Relaxed structures from a DFT study of interstitial Pd in RuSi (P213)

They can include metastable forms and reference structures, such as a clean host or a free molecule. Learned potentials proposed many of the starting structures, and made any amorphous part.

A periodic cell (PdRu36Si36), relaxed in HSE06 with forces of up to 0.19 eV/Å left:
73
Lattice="0 -4.7051 -9.4102 -9.4102 0 4.7051 -4.7051 9.4102 0" pbc="T T T"
Ru -5.308 2.878 -7.637
Si -2.768 -2.735 -7.487
Si -5.047 -4.264 -6.686
Si -5.103 0.428 -6.674
Si -5.142 5.083 -6.668
Ru -7.604 -0.564 -6.514
Ru -2.924 -0.549 -6.493
Ru -7.594 4.139 -6.495
Ru -6.452 -2.901 -5.39
Ru -1.75 -2.904 -5.327
Ru -11.174 1.754 -5.316
Ru -6.496 1.767 -5.276
Si -8.997 -1.965 -5.175
Si -4.276 -1.926 -5.122
Si -8.939 2.755 -5.088
Si -4.358 2.687 -5.04
Si -11.218 4.028 -4.685
Si -11.355 -0.41 -4.327
Si -6.618 -0.401 -4.343
Si -1.932 -0.414 -4.314
Si -6.583 4.309 -4.316
Ru -8.903 -4.183 -4.198
Ru -8.823 0.556 -4.17
Ru -8.727 5.296 -4.182
Ru -4.116 0.56 -4.115
Ru -4.187 5.262 -4.097
Ru -10.008 -1.756 -2.95
Pd -11.088 5.358 -3.017
Si -7.746 -2.412 -2.859
Ru -5.235 -1.697 -2.925
Ru -9.935 2.835 -2.884
Ru -5.277 2.889 -2.893
Ru -5.289 7.634 -2.946
Si -2.742 1.952 -2.784
Si -7.442 6.707 -2.799
Si -12.18 1.938 -2.745
Si -7.479 1.926 -2.75
Si -9.858 0.464 -1.964
Si -5.088 0.449 -1.927
Si -5.105 5.108 -1.923
Ru -7.667 -0.465 -1.764
Ru -2.905 -0.544 -1.774
Ru -2.915 4.136 -1.801
Ru -7.518 4.101 -1.743
Si -9.422 5.264 -1.685
Ru -12.504 3.986 -1.624
Ru -1.779 1.807 -0.598
Ru -6.479 6.496 -0.59
Ru -11.206 1.76 -0.529
Ru -6.469 1.77 -0.544
Ru -11.255 6.535 -0.495
Si -8.985 -1.938 -0.395
Si -9.014 2.756 -0.435
Si -4.28 2.769 -0.424
Si -9.024 7.533 -0.402
Si -4.313 7.491 -0.423
Si -6.662 -0.414 0.415
Si -11.384 4.298 0.424
Si -6.6 4.323 0.43
Si -6.61 9.013 0.398
Ru -4.107 5.292 0.536
Ru -8.855 0.593 0.569
Ru -4.099 0.584 0.562
Ru -8.814 5.296 0.588
Ru -9.966 2.946 1.764
Ru -5.248 2.94 1.755
Ru -9.953 7.65 1.783
Si -7.454 1.972 1.873
Si -12.159 6.624 1.879
Si -7.467 6.665 1.941
Si -9.837 0.408 2.753
Si -9.797 5.107 2.759
Ru -12.356 8.808 2.807

A periodic cell (PdRu36Si36, charge +1, net moment 3 μB), relaxed in HSE06 with forces of up to 0.11 eV/Å left:
73
Lattice="0 -4.7051 -9.4102 -9.4102 0 4.7051 -4.7051 9.4102 0" pbc="T T T"
Ru -5.265 2.906 -7.66
Si -2.831 -2.799 -7.461
Si -5.048 -4.382 -6.725
Si -5.129 0.388 -6.686
Si -5.163 5.079 -6.662
Ru -7.563 -0.541 -6.551
Ru -2.936 -0.583 -6.47
Ru -7.593 4.124 -6.523
Ru -6.319 -3.093 -5.42
Si -9.47 -1.705 -5.387
Ru -1.795 -2.941 -5.261
Ru -11.209 1.795 -5.276
Ru -6.422 1.872 -5.319
Si -4.256 -1.998 -5.104
Si -9.011 2.82 -5.124
Si -4.264 2.766 -5.089
Si -1.927 -0.434 -4.292
Si -11.351 4.243 -4.342
Si -6.617 4.271 -4.307
Ru -8.865 -4.208 -4.188
Si -11.384 -0.361 -4.242
Si -6.38 -0.076 -4.23
Ru -8.886 0.679 -4.176
Pd -7.784 -1.691 -4.055
Ru -4.109 0.551 -4.134
Ru -8.793 5.212 -4.135
Ru -4.143 5.253 -4.123
Ru -10.104 -1.861 -2.898
Ru -5.248 -1.861 -2.892
Ru -10.004 2.924 -2.913
Ru -5.266 2.901 -2.904
Ru -5.275 7.601 -2.924
Si -12.186 1.921 -2.763
Si -2.791 1.942 -2.793
Si -7.468 6.604 -2.767
Si -7.477 1.939 -2.739
Si -7.551 -3.055 -2.413
Si -9.819 0.392 -1.941
Si -5.106 0.366 -1.901
Si -9.779 5.097 -1.934
Si -5.107 5.092 -1.935
Ru -2.926 -0.626 -1.807
Ru -12.341 4.091 -1.769
Ru -7.609 4.109 -1.774
Ru -2.907 4.132 -1.772
Ru -7.588 -0.574 -1.68
Ru -1.877 1.705 -0.641
Ru -11.194 1.757 -0.575
Ru -6.485 1.769 -0.561
Ru -6.476 6.46 -0.58
Ru -11.153 6.409 -0.475
Si -9.032 -1.947 -0.394
Si -8.997 2.746 -0.436
Si -4.292 2.731 -0.44
Si -8.973 7.427 -0.422
Si -4.292 7.469 -0.439
Si -11.373 4.25 0.433
Si -6.622 4.27 0.415
Si -6.64 8.943 0.371
Si -6.638 -0.421 0.461
Ru -4.133 0.514 0.528
Ru -8.841 0.577 0.579
Ru -8.809 5.255 0.564
Ru -4.135 5.27 0.561
Ru -9.985 2.913 1.744
Ru -5.227 2.89 1.736
Ru -9.953 7.577 1.779
Si -7.427 1.931 1.915
Si -12.172 6.618 1.941
Si -7.435 6.628 1.907
Si -9.803 5.183 2.726
Si -9.807 0.368 2.769
Ru -12.319 8.798 2.87

A periodic cell (PdRu36Si36, charge +1, net moment 1 μB), relaxed in HSE06 with forces of up to 0.18 eV/Å left:
73
Lattice="0 -4.7051 -9.4102 -9.4102 0 4.7051 -4.7051 9.4102 0" pbc="T T T"
Ru -5.265 2.897 -7.648
Si -2.825 -2.779 -7.458
Si -5.04 -4.388 -6.732
Si -5.13 0.389 -6.685
Si -5.155 5.092 -6.691
Ru -7.568 -0.529 -6.559
Ru -2.951 -0.576 -6.459
Ru -7.588 4.123 -6.521
Ru -6.301 -3.106 -5.422
Si -9.45 -1.724 -5.386
Ru -1.788 -2.941 -5.275
Ru -11.191 1.781 -5.279
Ru -6.44 1.862 -5.315
Si -4.253 -2 -5.103
Si -9.007 2.813 -5.115
Si -4.269 2.767 -5.092
Si -11.393 -0.365 -4.251
Si -1.928 -0.43 -4.288
Si -11.345 4.245 -4.346
Si -6.611 4.274 -4.31
Ru -8.866 -4.218 -4.202
Si -6.357 -0.093 -4.241
Pd -7.761 -1.693 -4.083
Ru -4.106 0.556 -4.124
Ru -8.878 0.662 -4.141
Ru -8.781 5.204 -4.142
Ru -4.141 5.253 -4.124
Ru -5.224 -1.881 -2.893
Ru -10.088 -1.796 -2.894
Ru -10.007 2.921 -2.91
Ru -5.271 2.9 -2.908
Ru -5.282 7.596 -2.927
Si -12.182 1.918 -2.761
Si -2.791 1.944 -2.786
Si -7.473 6.609 -2.766
Si -7.485 1.948 -2.729
Si -7.523 -3.052 -2.44
Si -5.116 0.338 -1.901
Si -9.833 0.39 -1.921
Si -9.786 5.101 -1.942
Si -5.111 5.092 -1.937
Ru -2.915 -0.612 -1.797
Ru -12.343 4.097 -1.774
Ru -7.61 4.108 -1.773
Ru -2.915 4.129 -1.774
Ru -7.639 -0.573 -1.691
Ru -1.873 1.712 -0.623
Ru -11.199 1.766 -0.568
Ru -6.49 1.753 -0.564
Ru -6.477 6.463 -0.579
Ru -11.159 6.424 -0.474
Si -9.036 -1.947 -0.385
Si -9 2.748 -0.429
Si -4.301 2.731 -0.446
Si -8.976 7.433 -0.427
Si -4.296 7.467 -0.434
Si -11.375 4.254 0.427
Si -6.628 4.273 0.412
Si -6.631 8.95 0.383
Si -6.656 -0.421 0.457
Ru -4.127 0.523 0.528
Ru -8.848 0.581 0.595
Ru -8.816 5.256 0.555
Ru -4.131 5.272 0.558
Ru -9.989 2.917 1.749
Ru -5.235 2.894 1.726
Ru -9.951 7.579 1.776
Si -7.438 1.931 1.934
Si -12.168 6.611 1.941
Si -7.446 6.631 1.904
Si -9.801 5.174 2.722
Si -9.81 0.365 2.774
Ru -12.32 8.779 2.875

A periodic cell (PdRu36Si36, charge +4, net moment 2 μB), relaxed in DD-RSH-CAM:
73
Lattice="0 -4.7051 -9.4102 -9.4102 0 4.7051 -4.7051 9.4102 0" pbc="T T T"
Ru -5.263 2.896 -7.642
Si -2.823 -2.809 -7.447
Si -5.056 -4.382 -6.735
Si -5.115 0.405 -6.694
Ru -7.559 -0.539 -6.561
Si -5.175 5.055 -6.628
Ru -2.92 -0.581 -6.476
Ru -7.592 4.125 -6.52
Ru -6.303 -3.066 -5.432
Si -9.471 -1.661 -5.407
Ru -1.8 -2.937 -5.252
Ru -11.207 1.792 -5.265
Ru -6.441 1.852 -5.319
Si -4.235 -1.987 -5.104
Si -9.011 2.823 -5.129
Si -4.268 2.761 -5.087
Si -1.918 -0.433 -4.281
Si -6.362 -0.124 -4.272
Si -11.344 4.256 -4.329
Si -6.621 4.266 -4.288
Ru -8.874 -4.219 -4.182
Si -11.378 -0.369 -4.22
Ru -8.884 0.671 -4.185
Pd -7.794 -1.722 -4.058
Ru -4.106 0.555 -4.145
Ru -8.802 5.214 -4.136
Ru -4.141 5.253 -4.119
Ru -10.075 -1.883 -2.856
Ru -5.246 -1.859 -2.898
Ru -9.997 2.917 -2.908
Ru -5.26 2.899 -2.902
Ru -5.269 7.59 -2.906
Si -12.179 1.909 -2.762
Si -2.778 1.93 -2.787
Si -7.474 6.597 -2.756
Si -7.478 1.937 -2.741
Si -7.651 -3.056 -2.373
Si -9.826 0.412 -1.948
Si -5.106 0.379 -1.919
Si -9.791 5.096 -1.934
Si -5.106 5.094 -1.932
Ru -2.913 -0.613 -1.82
Ru -12.341 4.082 -1.767
Ru -7.604 4.111 -1.778
Ru -2.895 4.125 -1.768
Ru -7.612 -0.561 -1.711
Ru -1.853 1.702 -0.621
Ru -11.195 1.757 -0.57
Ru -6.494 1.761 -0.557
Ru -6.479 6.465 -0.571
Ru -11.16 6.438 -0.484
Si -9.039 -1.923 -0.367
Si -8.994 2.746 -0.449
Si -4.29 2.74 -0.45
Si -8.972 7.439 -0.438
Si -4.294 7.481 -0.443
Si -11.361 4.256 0.426
Si -6.621 4.274 0.42
Si -6.631 8.924 0.368
Si -6.646 -0.433 0.454
Ru -4.125 0.52 0.521
Ru -8.824 5.255 0.547
Ru -4.131 5.275 0.549
Ru -8.838 0.573 0.574
Ru -9.979 2.908 1.736
Ru -5.217 2.892 1.733
Ru -9.948 7.573 1.777
Si -7.433 1.939 1.903
Si -12.179 6.616 1.948
Si -7.449 6.622 1.906
Si -9.822 5.193 2.7
Si -9.807 0.372 2.758
Ru -12.309 8.806 2.882

A periodic cell (PdRu36Si36, charge +3, net moment 1 μB), relaxed in DD-RSH-CAM:
73
Lattice="0 -4.7051 -9.4102 -9.4102 0 4.7051 -4.7051 9.4102 0" pbc="T T T"
Ru -5.257 2.9 -7.644
Si -2.823 -2.793 -7.456
Si -5.042 -4.378 -6.736
Si -5.124 0.399 -6.689
Si -5.149 5.089 -6.665
Ru -7.572 -0.537 -6.558
Ru -2.937 -0.58 -6.469
Ru -7.581 4.127 -6.524
Ru -6.308 -3.106 -5.415
Si -9.473 -1.662 -5.399
Ru -1.798 -2.936 -5.265
Ru -11.208 1.792 -5.27
Ru -6.442 1.854 -5.324
Si -4.25 -1.994 -5.1
Si -9.014 2.825 -5.127
Si -4.269 2.763 -5.093
Si -1.923 -0.438 -4.282
Si -11.343 4.23 -4.338
Si -6.612 4.268 -4.301
Ru -8.856 -4.215 -4.196
Si -11.395 -0.363 -4.228
Si -6.358 -0.09 -4.226
Ru -8.89 0.672 -4.179
Pd -7.781 -1.692 -4.079
Ru -4.105 0.552 -4.136
Ru -8.79 5.203 -4.14
Ru -4.144 5.25 -4.123
Ru -5.233 -1.873 -2.89
Ru -10.079 -1.837 -2.877
Ru -10.001 2.912 -2.902
Ru -5.267 2.895 -2.905
Ru -5.273 7.588 -2.916
Si -12.185 1.908 -2.757
Si -2.787 1.933 -2.781
Si -7.475 6.604 -2.761
Si -7.489 1.94 -2.732
Si -7.508 -3.067 -2.446
Si -9.832 0.398 -1.933
Si -5.109 0.365 -1.905
Si -9.783 5.093 -1.932
Si -5.112 5.093 -1.934
Ru -2.911 -0.606 -1.81
Ru -12.337 4.089 -1.77
Ru -7.604 4.112 -1.772
Ru -2.908 4.128 -1.77
Ru -7.617 -0.574 -1.693
Ru -1.861 1.711 -0.616
Ru -11.202 1.758 -0.567
Ru -6.498 1.754 -0.559
Ru -6.487 6.468 -0.57
Ru -11.158 6.425 -0.475
Si -9.031 -1.943 -0.387
Si -9 2.745 -0.441
Si -4.3 2.737 -0.444
Si -8.97 7.442 -0.424
Si -4.298 7.475 -0.448
Si -11.373 4.246 0.427
Si -6.626 4.273 0.421
Si -6.631 8.94 0.382
Si -6.647 -0.429 0.459
Ru -4.125 0.524 0.522
Ru -8.846 0.574 0.578
Ru -8.824 5.253 0.554
Ru -4.142 5.274 0.554
Ru -9.987 2.908 1.743
Ru -5.233 2.898 1.734
Ru -9.948 7.577 1.781
Si -7.435 1.927 1.922
Si -12.175 6.613 1.941
Si -7.447 6.626 1.903
Si -9.832 5.188 2.702
Si -9.813 0.373 2.761
Ru -12.314 8.796 2.869

A periodic cell (PdRu36Si36, charge +2), relaxed in DD-RSH-CAM:
73
Lattice="0 -4.7051 -9.4102 -9.4102 0 4.7051 -4.7051 9.4102 0" pbc="T T T"
Ru -5.256 2.895 -7.64
Si -2.83 -2.789 -7.449
Si -5.042 -4.38 -6.734
Si -5.127 0.399 -6.688
Si -5.146 5.096 -6.682
Ru -7.573 -0.526 -6.56
Ru -2.946 -0.577 -6.464
Ru -7.579 4.128 -6.526
Ru -6.298 -3.106 -5.41
Si -9.485 -1.656 -5.387
Ru -1.794 -2.938 -5.26
Ru -11.206 1.788 -5.276
Ru -6.439 1.858 -5.32
Si -4.244 -1.997 -5.097
Si -9.012 2.825 -5.124
Si -4.266 2.765 -5.091
Si -11.338 4.23 -4.35
Si -1.923 -0.438 -4.283
Si -6.609 4.266 -4.304
Ru -8.855 -4.222 -4.203
Si -11.393 -0.359 -4.231
Si -6.355 -0.095 -4.236
Ru -8.889 0.677 -4.18
Pd -7.786 -1.681 -4.084
Ru -4.105 0.553 -4.13
Ru -8.787 5.197 -4.142
Ru -4.145 5.25 -4.12
Ru -5.226 -1.889 -2.89
Ru -10.098 -1.831 -2.876
Ru -10.006 2.912 -2.905
Ru -5.268 2.896 -2.903
Ru -5.276 7.585 -2.919
Si -12.18 1.91 -2.756
Si -2.787 1.935 -2.782
Si -7.477 6.604 -2.76
Si -7.492 1.939 -2.727
Si -7.472 -3.068 -2.469
Si -5.115 0.348 -1.902
Si -9.828 0.379 -1.931
Si -9.785 5.091 -1.935
Si -5.113 5.093 -1.933
Ru -2.91 -0.607 -1.805
Ru -12.338 4.093 -1.771
Ru -7.602 4.112 -1.774
Ru -2.911 4.127 -1.771
Ru -7.609 -0.563 -1.692
Ru -1.864 1.71 -0.62
Ru -11.199 1.758 -0.567
Ru -6.497 1.758 -0.557
Ru -6.483 6.468 -0.569
Ru -11.168 6.424 -0.47
Si -9.031 -1.947 -0.399
Si -9 2.746 -0.435
Si -4.3 2.735 -0.445
Si -8.974 7.437 -0.427
Si -4.298 7.474 -0.444
Si -11.374 4.249 0.426
Si -6.632 4.272 0.422
Si -6.629 8.944 0.389
Si -6.654 -0.427 0.459
Ru -4.126 0.526 0.522
Ru -8.824 5.252 0.55
Ru -8.846 0.575 0.584
Ru -4.137 5.273 0.555
Ru -9.988 2.91 1.747
Ru -5.236 2.898 1.733
Ru -9.946 7.581 1.779
Si -7.442 1.932 1.939
Si -12.171 6.614 1.938
Si -7.45 6.632 1.902
Si -9.829 5.189 2.701
Si -9.814 0.368 2.765
Ru -12.321 8.789 2.871

A periodic cell (PdRu36Si36, charge +1, net moment 1 μB), relaxed in DD-RSH-CAM:
73
Lattice="0 -4.7051 -9.4102 -9.4102 0 4.7051 -4.7051 9.4102 0" pbc="T T T"
Ru -5.264 2.887 -7.641
Si -2.829 -2.783 -7.454
Si -5.039 -4.387 -6.733
Si -5.134 0.392 -6.684
Si -5.152 5.094 -6.69
Ru -7.559 -0.524 -6.571
Ru -2.946 -0.571 -6.462
Ru -7.581 4.127 -6.526
Ru -6.298 -3.107 -5.422
Si -9.481 -1.678 -5.384
Ru -1.792 -2.938 -5.267
Ru -11.199 1.79 -5.277
Ru -6.441 1.872 -5.308
Si -4.252 -1.998 -5.104
Si -9.007 2.819 -5.113
Si -4.27 2.768 -5.087
Si -1.927 -0.434 -4.285
Si -11.347 4.24 -4.347
Si -6.608 4.271 -4.306
Ru -8.871 -4.229 -4.207
Si -11.393 -0.356 -4.236
Si -6.367 -0.092 -4.241
Ru -8.894 0.669 -4.151
Pd -7.777 -1.695 -4.092
Ru -4.111 0.551 -4.127
Ru -8.783 5.201 -4.142
Ru -4.148 5.25 -4.124
Ru -5.227 -1.893 -2.89
Ru -10.102 -1.816 -2.884
Ru -10.011 2.921 -2.905
Ru -5.268 2.893 -2.896
Ru -5.277 7.591 -2.924
Si -12.186 1.917 -2.757
Si -2.791 1.941 -2.785
Si -7.472 6.606 -2.765
Si -7.485 1.94 -2.728
Si -7.486 -3.064 -2.462
Si -5.12 0.339 -1.9
Si -9.828 0.385 -1.926
Si -9.783 5.096 -1.937
Si -5.108 5.092 -1.933
Ru -2.914 -0.611 -1.801
Ru -12.34 4.098 -1.771
Ru -7.603 4.111 -1.777
Ru -2.902 4.137 -1.773
Ru -7.613 -0.566 -1.691
Ru -1.875 1.709 -0.623
Ru -11.202 1.762 -0.564
Ru -6.492 1.759 -0.556
Ru -6.481 6.463 -0.576
Ru -11.166 6.425 -0.469
Si -9.03 -1.95 -0.397
Si -8.998 2.749 -0.434
Si -4.297 2.734 -0.447
Si -8.975 7.434 -0.426
Si -4.298 7.473 -0.435
Si -11.375 4.253 0.43
Si -6.629 4.27 0.416
Si -6.629 8.945 0.387
Si -6.652 -0.425 0.458
Ru -4.129 0.52 0.523
Ru -8.822 5.253 0.547
Ru -8.847 0.578 0.584
Ru -4.135 5.271 0.554
Ru -9.986 2.913 1.749
Ru -5.227 2.891 1.729
Ru -9.944 7.576 1.78
Si -7.439 1.934 1.934
Si -12.169 6.611 1.938
Si -7.447 6.628 1.906
Si -9.803 5.186 2.715
Si -9.808 0.368 2.77
Ru -12.318 8.785 2.867

A periodic cell (PdRu36Si36), relaxed in DD-RSH-CAM:
73
Lattice="0 -4.7051 -9.4102 -9.4102 0 4.7051 -4.7051 9.4102 0" pbc="T T T"
Ru -5.261 2.9 -7.654
Si -2.819 -2.757 -7.469
Si -5.026 -4.386 -6.732
Si -5.132 0.395 -6.679
Si -5.159 5.106 -6.71
Ru -7.544 -0.519 -6.571
Ru -2.939 -0.554 -6.46
Ru -7.572 4.141 -6.533
Ru -6.306 -3.105 -5.451
Si -9.387 -1.824 -5.383
Ru -1.784 -2.923 -5.284
Ru -11.178 1.792 -5.278
Ru -6.435 1.902 -5.314
Si -4.269 -1.981 -5.114
Si -8.995 2.824 -5.11
Si -4.267 2.791 -5.089
Si -11.368 -0.362 -4.275
Si -1.924 -0.415 -4.29
Si -11.352 4.26 -4.348
Si -6.598 4.293 -4.318
Ru -8.881 -4.205 -4.228
Si -6.378 -0.023 -4.183
Ru -8.774 5.218 -4.154
Pd -7.708 -1.688 -4.067
Ru -4.108 0.568 -4.127
Ru -8.863 0.681 -4.115
Ru -4.15 5.266 -4.138
Ru -5.203 -1.883 -2.88
Ru -10.085 -1.781 -2.904
Ru -10.008 2.946 -2.909
Ru -5.269 2.905 -2.894
Ru -5.278 7.604 -2.928
Si -12.18 1.933 -2.765
Si -2.791 1.963 -2.791
Si -7.468 6.622 -2.772
Si -7.485 1.973 -2.721
Si -7.546 -3.034 -2.411
Si -9.784 5.125 -1.951
Si -5.109 0.347 -1.887
Si -9.828 0.409 -1.929
Si -5.105 5.104 -1.94
Ru -2.908 -0.598 -1.796
Ru -12.337 4.119 -1.782
Ru -7.603 4.13 -1.781
Ru -2.898 4.159 -1.786
Ru -7.617 -0.547 -1.682
Ru -1.892 1.731 -0.625
Ru -11.2 1.786 -0.565
Ru -6.486 1.777 -0.554
Ru -6.473 6.473 -0.581
Si -4.292 2.75 -0.45
Ru -11.156 6.436 -0.459
Si -9.03 -1.929 -0.385
Si -8.995 2.769 -0.428
Si -8.968 7.437 -0.427
Si -4.288 7.475 -0.435
Si -11.372 4.267 0.433
Si -6.619 4.284 0.413
Si -6.63 8.962 0.383
Si -6.644 -0.411 0.464
Ru -4.129 0.527 0.525
Ru -8.848 0.591 0.585
Ru -8.812 5.26 0.55
Ru -4.119 5.278 0.553
Ru -5.21 2.898 1.726
Ru -9.979 2.923 1.756
Ru -9.933 7.578 1.782
Si -7.427 1.948 1.912
Si -12.154 6.61 1.939
Si -7.441 6.635 1.906
Si -9.805 0.374 2.773
Si -9.762 5.163 2.752
Ru -12.31 8.784 2.86

A periodic cell (PdRu36Si36, charge -1, net moment 1 μB), relaxed in DD-RSH-CAM with forces of up to 0.11 eV/Å left:
73
Lattice="0 -4.7051 -9.4102 -9.4102 0 4.7051 -4.7051 9.4102 0" pbc="T T T"
Ru -5.255 2.907 -7.668
Si -2.826 -2.767 -7.468
Si -5.031 -4.385 -6.731
Si -5.14 0.394 -6.677
Si -5.161 5.116 -6.715
Ru -7.534 -0.531 -6.575
Ru -2.942 -0.556 -6.457
Ru -7.576 4.147 -6.541
Ru -6.306 -3.11 -5.45
Si -9.399 -1.827 -5.372
Ru -1.792 -2.925 -5.268
Ru -11.19 1.803 -5.275
Ru -6.421 1.918 -5.313
Si -4.269 -1.984 -5.112
Si -8.993 2.828 -5.114
Si -4.26 2.795 -5.086
Si -11.358 -0.363 -4.271
Si -1.924 -0.418 -4.291
Si -11.352 4.257 -4.348
Si -6.599 4.284 -4.319
Ru -8.87 -4.21 -4.24
Si -6.391 -0.012 -4.18
Ru -8.778 5.213 -4.151
Pd -7.718 -1.679 -4.059
Ru -4.111 0.569 -4.129
Ru -8.881 0.694 -4.13
Ru -4.157 5.268 -4.143
Ru -5.2 -1.883 -2.885
Ru -10.104 -1.815 -2.895
Ru -10.006 2.947 -2.908
Ru -5.263 2.9 -2.885
Ru -5.274 7.605 -2.93
Si -12.182 1.936 -2.766
Si -2.796 1.967 -2.798
Si -7.468 6.618 -2.772
Si -7.482 1.962 -2.721
Si -7.557 -3.024 -2.403
Si -5.117 0.349 -1.889
Si -9.82 0.391 -1.937
Si -9.785 5.128 -1.948
Si -5.105 5.104 -1.943
Ru -2.915 -0.609 -1.798
Ru -12.338 4.125 -1.775
Ru -7.604 4.131 -1.78
Ru -2.894 4.172 -1.789
Ru -7.576 -0.521 -1.674
Ru -1.909 1.732 -0.637
Ru -11.194 1.779 -0.574
Ru -6.471 6.472 -0.581
Ru -6.482 1.797 -0.543
Ru -11.156 6.43 -0.453
Si -9.029 -1.922 -0.406
Si -4.282 2.749 -0.449
Si -8.995 2.768 -0.428
Si -8.968 7.43 -0.425
Si -4.283 7.473 -0.442
Si -11.374 4.267 0.438
Si -6.612 4.28 0.414
Si -6.636 8.963 0.378
Si -6.636 -0.406 0.469
Ru -4.14 0.519 0.524
Ru -8.849 0.592 0.582
Ru -8.802 5.258 0.555
Ru -4.12 5.277 0.554
Ru -5.202 2.896 1.73
Ru -9.985 2.922 1.759
Ru -9.932 7.576 1.787
Si -7.423 1.946 1.912
Si -12.154 6.61 1.936
Si -7.43 6.633 1.908
Si -9.805 0.375 2.779
Si -9.757 5.16 2.767
Ru -12.312 8.785 2.852

A periodic cell (PdRu36Si36, charge -2), relaxed in DD-RSH-CAM:
73
Lattice="0 -4.7051 -9.4102 -9.4102 0 4.7051 -4.7051 9.4102 0" pbc="T T T"
Ru -5.296 2.857 -7.628
Si -2.766 -2.738 -7.492
Si -5.05 -4.264 -6.666
Si -5.11 0.424 -6.662
Si -5.146 5.073 -6.665
Ru -2.928 -0.555 -6.491
Ru -7.593 -0.522 -6.52
Ru -7.582 4.14 -6.521
Ru -6.505 -2.888 -5.415
Ru -1.755 -2.903 -5.325
Ru -11.178 1.77 -5.335
Ru -6.493 1.774 -5.252
Si -8.968 -1.969 -5.173
Si -4.299 -1.958 -5.107
Si -8.942 2.781 -5.084
Si -4.352 2.682 -5.041
Si -11.235 4.044 -4.703
Si -11.337 -0.398 -4.337
Si -6.631 -0.406 -4.322
Si -1.937 -0.426 -4.316
Si -6.568 4.291 -4.321
Ru -8.912 -4.2 -4.188
Ru -8.839 0.58 -4.187
Ru -8.69 5.227 -4.192
Ru -4.115 0.553 -4.116
Ru -4.206 5.249 -4.094
Ru -10.003 -1.755 -2.952
Pd -11.075 5.379 -3.038
Ru -5.295 7.621 -2.955
Ru -5.224 -1.68 -2.887
Ru -9.958 2.833 -2.86
Ru -5.265 2.873 -2.885
Si -7.744 -2.404 -2.801
Si -2.735 1.945 -2.78
Si -7.452 6.692 -2.798
Si -12.189 1.935 -2.738
Si -7.481 1.925 -2.74
Si -9.868 0.469 -1.97
Si -5.089 0.448 -1.918
Si -5.108 5.099 -1.912
Ru -2.883 -0.532 -1.783
Ru -7.682 -0.411 -1.778
Ru -2.906 4.136 -1.803
Ru -7.48 4.103 -1.729
Si -9.41 5.23 -1.697
Ru -12.499 3.99 -1.616
Ru -1.769 1.817 -0.587
Ru -6.462 6.517 -0.589
Ru -11.211 1.755 -0.524
Ru -6.459 1.77 -0.53
Ru -11.313 6.515 -0.491
Si -8.97 -1.939 -0.4
Si -9.014 2.763 -0.446
Si -4.273 2.767 -0.418
Si -9.042 7.529 -0.436
Si -4.303 7.502 -0.419
Si -6.672 -0.413 0.41
Si -11.387 4.295 0.432
Si -6.588 4.338 0.437
Si -6.606 9.004 0.397
Ru -4.103 5.285 0.534
Ru -8.864 0.601 0.569
Ru -4.097 0.578 0.561
Ru -8.802 5.308 0.558
Ru -9.963 2.944 1.763
Ru -5.25 2.944 1.759
Ru -9.952 7.65 1.763
Si -7.466 1.986 1.869
Si -12.17 6.626 1.868
Si -7.466 6.66 1.947
Si -9.845 0.404 2.749
Si -9.785 5.121 2.744
Ru -12.359 8.805 2.783

A periodic cell (PdRu36Si36), relaxed in DD-RSH-CAM with forces of up to 0.15 eV/Å left:
73
Lattice="0 -4.7051 -9.4102 -9.4102 0 4.7051 -4.7051 9.4102 0" pbc="T T T"
Ru -5.298 2.867 -7.633
Si -2.772 -2.735 -7.489
Si -5.058 -4.261 -6.673
Si -5.111 0.431 -6.675
Si -5.152 5.079 -6.668
Ru -7.6 -0.533 -6.518
Ru -2.922 -0.542 -6.497
Ru -7.589 4.142 -6.513
Ru -6.505 -2.882 -5.399
Ru -1.77 -2.907 -5.323
Ru -11.178 1.764 -5.316
Ru -6.493 1.774 -5.263
Si -8.989 -1.957 -5.18
Si -4.297 -1.935 -5.129
Si -8.936 2.752 -5.121
Si -4.352 2.686 -5.046
Si -11.199 4.051 -4.707
Si -11.351 -0.409 -4.326
Si -6.613 -0.408 -4.332
Si -1.934 -0.42 -4.313
Si -6.571 4.282 -4.316
Ru -8.907 -4.187 -4.191
Ru -8.831 0.569 -4.173
Ru -8.708 5.231 -4.181
Ru -4.118 0.55 -4.122
Ru -4.205 5.253 -4.107
Pd -11.072 5.366 -3.018
Si -7.726 -2.387 -2.882
Ru -10 -1.759 -2.945
Ru -5.216 -1.695 -2.882
Ru -9.939 2.845 -2.891
Ru -5.262 2.873 -2.883
Ru -5.293 7.621 -2.949
Si -2.741 1.946 -2.782
Si -7.448 6.696 -2.799
Si -12.184 1.937 -2.75
Si -7.47 1.917 -2.743
Si -9.857 0.466 -1.96
Si -5.089 0.447 -1.913
Si -5.112 5.105 -1.919
Ru -2.886 -0.53 -1.78
Ru -7.667 -0.444 -1.767
Ru -2.905 4.142 -1.807
Ru -7.508 4.096 -1.732
Si -9.402 5.277 -1.684
Ru -12.504 3.994 -1.623
Ru -1.777 1.815 -0.586
Ru -6.483 6.507 -0.586
Ru -11.206 1.763 -0.538
Ru -6.469 1.775 -0.53
Ru -11.264 6.524 -0.481
Si -8.982 -1.941 -0.405
Si -9.007 2.758 -0.433
Si -4.279 2.773 -0.423
Si -9.016 7.536 -0.41
Si -4.312 7.497 -0.424
Si -6.669 -0.416 0.425
Si -11.385 4.301 0.437
Si -6.595 4.326 0.44
Si -6.611 9.007 0.399
Ru -4.113 5.286 0.527
Ru -8.871 0.59 0.566
Ru -4.105 0.584 0.56
Ru -8.813 5.296 0.58
Ru -9.963 2.941 1.766
Ru -5.247 2.936 1.766
Ru -9.949 7.642 1.783
Si -7.47 1.975 1.871
Si -12.173 6.622 1.876
Si -7.464 6.662 1.94
Si -9.845 0.401 2.754
Si -9.799 5.112 2.755
Ru -12.358 8.805 2.798
